DFT results

crystal	symmetry	system	functional	remark	maximum zone-center phonon frequency (no LO-TO splitting) [1/cm]	observed
Al10P8SbAs	Pm, No. 6	-	GFN1-xTB (tight binding)	without LO-TO splitting	442	-
rutile GeO2	P42/mnm, No. 136	-	PBEsol+D3(BJ)	without LO-TO splitting	850	highest zone-centre phonon 870 cm⁻¹ (rutile, single crystal, B2g, Raman)
Au4N3Br3	C2	-	PBE	without LO-TO splitting	561	-
3C-SiC	-	+2% biaxial strain in the (111) plane	PBEsol	without LO-TO splitting	778	unstrained SiC (3C (zinc blende), F-43m): highest zone-centre phonon 797.5 cm⁻¹ (292 K, FTIR reflectance)
Cu2TiSnO6	R3	-	SevenNet-0 (machine-learned potential)	without LO-TO splitting	619	-
ordered PbSe0.5Te0.5	P4mm, No. 99	-1% uniaxial strain along [001]	LDA	without LO-TO splitting	108	-
PtPd3GeSi3	Pm	-	PET-OMat-S (machine-learned potential)	without LO-TO splitting	359	-
Zr2N2S	P-3m1	+1.2% biaxial strain in the (11-20) plane	PET-OMat-S+D3(BJ) (machine-learned potential)	without LO-TO splitting	584	-
ordered Mg0.5Zn0.5O	Pmc21, No. 26	+0.8% uniaxial strain along [100]	rigid-ion Morse (force field)	without LO-TO splitting	639	-
RuCoPdSi6	P3m1, No. 156	-	PET-OMat-S (machine-learned potential)	without LO-TO splitting	361	-
rhombohedral BaTiO3	-	-	PBEsol	without LO-TO splitting	518	highest zone-centre phonon 522 cm⁻¹ (single crystal, Raman scattering)
CdZnSe2	P3m1	at 4 GPa	PBEsol	without LO-TO splitting	231	-
Sn2GeSe6	-	free-standing 2D crystal, +1.5% biaxial strain in its plane	PBEsol	without LO-TO splitting	268	-
ordered Si0.5Ge0.5	Imm2, No. 44	-2% biaxial strain in the (001) plane	Tersoff (force field)	without LO-TO splitting	529	Si0.5Ge0.5 (diamond-type random alloy, Fd-3m): highest zone-centre phonon 490 cm⁻¹ (film, 300 K, Raman scattering)
ZrS2	-	free-standing 2D crystal, +1.5% uniaxial strain along a shortest lattice vector, other dimensions held	PET-MAD-S 1.6 (machine-learned potential)	without LO-TO splitting	332	-
BaSb2O6	P-31m, No. 162	-	PBEsol	without LO-TO splitting	643	-
cubic CdIn2S4	-	-	PBE	without LO-TO splitting	335	highest zone-centre phonon 366 cm⁻¹ (spinel, 300 K, A1g, Raman)
AgGaSi	F-43m, No. 216	-	PBE	without LO-TO splitting	213	-
zinc blende GaAs	F-43m, No. 216	-2% biaxial strain in the (110) plane	MACE-MPA-0 (machine-learned potential)	without LO-TO splitting	258	unstrained GaAs (F-43m): highest zone-centre phonon 268.2 cm⁻¹ (far-infrared ellipsometry)
PtS	P42/mmc	+1.5% biaxial strain in the (001) plane, other dimensions held	PBE	without LO-TO splitting	437	-
Ba3ZrTi2Se9	P4mm	-	SevenNet-l3i5 (machine-learned potential)	without LO-TO splitting	301	-
rutile WO2	-	-	LDA	without LO-TO splitting	773	-
Rb2Cu2SeTe	P4mm, No. 99	-	PET-OMAD-S (machine-learned potential)	without LO-TO splitting	148	-
TiAl	Pm-3m, No. 221	on the lattice of ScAl	r2SCAN	without LO-TO splitting	241	-
TiCo2Al	P4/mmm	-0.8% uniaxial strain along [001]	SevenNet-0 (machine-learned potential)	without LO-TO splitting	330	-
Pb2AlBiO6	P4/mmm, No. 123	-	LDA	without LO-TO splitting	787	-
PbLaAlO4	I4mm, No. 107	-	PBEsol	without LO-TO splitting	643	-
Ca2ZrSnO6	I4/m, No. 87	-	SevenNet-0 (machine-learned potential)	without LO-TO splitting	774	-
RhNiCuAl3	Amm2	-	PET-OMat-S (machine-learned potential)	without LO-TO splitting	336	-
WZ InAs	-	-	PET-OMAD-S (machine-learned potential)	without LO-TO splitting	209	InAs (P63mc): highest zone-centre phonon 217.2 cm⁻¹ (nanostructure, 78 K, Raman scattering)
β-GaAlO3	C2/m	-	MACE-MPA-0+D3(BJ) (machine-learned potential)	without LO-TO splitting	778	-
NiAs-type MgS	P63/mmc	-	AM05	without LO-TO splitting	411	MgS (Fm-3m): highest zone-centre phonon 240 cm⁻¹ (infrared spectroscopy)